CdPdLa in P31m / r2SCAN / D(E) averaged from about 0.4 eV below to about 0.4 eV above EF: 0.683 states/eV per atom
AlGa2B2P5 in Cm, Sn(Ga) defect (site 2 of 2), 1 in every 10 substituted / HSE06 / ΔE_sub: 2.3 eV
CdMg2CaTe2Se2 in I4/mmm / PBEsol / calculated VBM–CBM gap: 0.5 eV
Zn5AuCa6 in Cmmm, (0 1 0) facet, 15.3 Å thick film / r2SCAN / γ_surf: 0.8 J m-2
PtSnO4 in Cmmm, (0 1 0) facet, 13.2 Å thick film / HSE06 / calculated direct gap Eg,dir: 0.842 eV
Co2NiGe2 in Pmma, Au(Co) defect (10-fold site), 1 in every 12 substituted / WC / D(E) averaged from about 0.4 eV below to about 0.4 eV above EF: 0.708 states/eV per atom
MnSr2AsO6 in I4/m, V(O)[0] defect (site 1 of 2), 40-atom simulation cell / PBEsol / total magnetic moment per cell: 18 μB / largest local magnetic moment (spin contribution): 3.666 μB
Ag2BeSiSe4 in I-4, Te(Se) defect, 1 in every 16 substituted / revTPSS / calculated largest gap near EF: 1.507 eV / calculated energy separation between the highest filled and lowest empty states: 1.507 eV
Ru2OsFeK4O12 in R3m / r2SCAN / formation enthalpy: -1.4 eV/atom
TlRuF6 in R-3m, (11-20) facet, 11.6 Å thick film / SCAN+rVV10 / IP: 8.5 eV
GaPtBa in P213 / PBEsol / atomic volume: 26 Å^3/atom
RuZr3O in Cmcm, (1 1 0) facet, 12.6 Å thick film / HSE06 / calculated VBM–CBM gap: 0.0 eV
AgCo4Ru3 in P1 / r2SCAN / total magnetic moment per atom: 1.0 μ_B/atom
GaAlNi10As2 in I4/mmm / HLE17 / D(E) averaged from about 0.4 eV below to about 0.4 eV above EF: 0.335 states/eV per atom
CuHfNS in R-3m, Cl substituting for S, 1 in 8 / r2SCAN / lattice constant a: 3.648 Å / c: 29.84 Å / mean dopant–neighbour distance over the 4 closest atoms: 2.784 Å / relative change in volume per atom: 2.272 %
Bi2Sb2SeTe5 in P2/m / LDA / optical absorption threshold at 10 per micron: 0.959 eV / reflectance (589 nm): 70.22 % / index of refraction at 589 nm: 5.034 / index of refraction at 193 nm: 1.529 / Im(ñ) at 193 nm: 1.236
RuSn2 in I4/mcm, W substituting for Sn, 1 in 16 / r2SCAN / ΔE_sub: 1.8 eV
LaScTl2Se4 in P2/m, Sn substituting for Sc, 1 in 4 / r2SCAN / ΔE_sub: 4.1 eV
RhBaGe3 in I4mm, (1 0 0) facet, 6.8 Å thick film / HSE06 (remark: doubtful: it includes the strain energy of another functional's geometry) / γ_surf: 0.8 J m-2
V2Mo2S3Te5 in P3m1, Vac(S)[0] defect (site 2 of 3), pure-element reservoirs, 36-atom supercell / PET-OMat-S (machine-learned potential) (remark: doubtful: it includes the strain energy of another functional's geometry) / defect formation energy: 1.5 eV
MnHfF6 in R-3, Ta substituting for Hf, 1 in 4 / PBEsol (remark: doubtful: the cells may be in different spin or electronic states, so their differences needn't come from the stated change) / total magnetic moment per cell: 19 μB
Ag3Au2Y3 in P-62m, (10-10) facet, 6.4 Å thick film / HSE06 / calculated VBM–CBM gap: 0.0 eV
Zr5Al3 in I4/mcm / r2SCAN / formation enthalpy: -0.4 eV/atom [measured: formation enthalpy -384 kJ/mol (Knudsen effusion)]
Ag2Cs3Cl3I2 in I4/mmm / LAK (remark: doubtful: it includes the strain energy of another functional's geometry) / formation enthalpy: -1.5 eV/atom
ScTiIrCo in F-43m / PBEsol+DMFT / long-time d-shell moment in the paramagnet (maximum over sites): 0.626 μB / largest instantaneous d-shell moment m_inst: 1.593 μB
Pd2AgY3Si2Ge in Amm2 / PBEsol / formation enthalpy: -0.9 eV/atom
TlYSSe in P63mc / r2SCAN / formation enthalpy: -1.7 eV/atom
ordered Mg0.75Zn0.25Au in P4/mmm / r2SCAN / formation enthalpy: -0.5 eV/atom
As5Te7I in P1, Se(As) defect (site 1 of 5), 1 in every 10 substituted / HSE06+D3(BJ) / calculated energy separation between the highest filled and lowest empty states: 0.000 eV
W3VCN3 in P3m1, Vac(C)[0] defect, pure-element reservoirs, 32-atom supercell / PBEsol / defect formation energy: 2.0 eV
In2MgSr2 in P4/mbm, (1 0 0) facet, 11.9 Å thick film / r2SCAN / average nearest-neighbor distance ⟨dNN⟩: 3.170 Å / film thickness measured between the outermost atomic centers: 10.82 Å / minimum interatomic distance: 2.964 Å
Ir6HfSi4 in P-6m2, Hf(Ir)[0] defect (12-fold site), 33-atom simulation cell / HSE06 / D(E) averaged from about 0.4 eV below to about 0.4 eV above EF: 0.306 states/eV per atom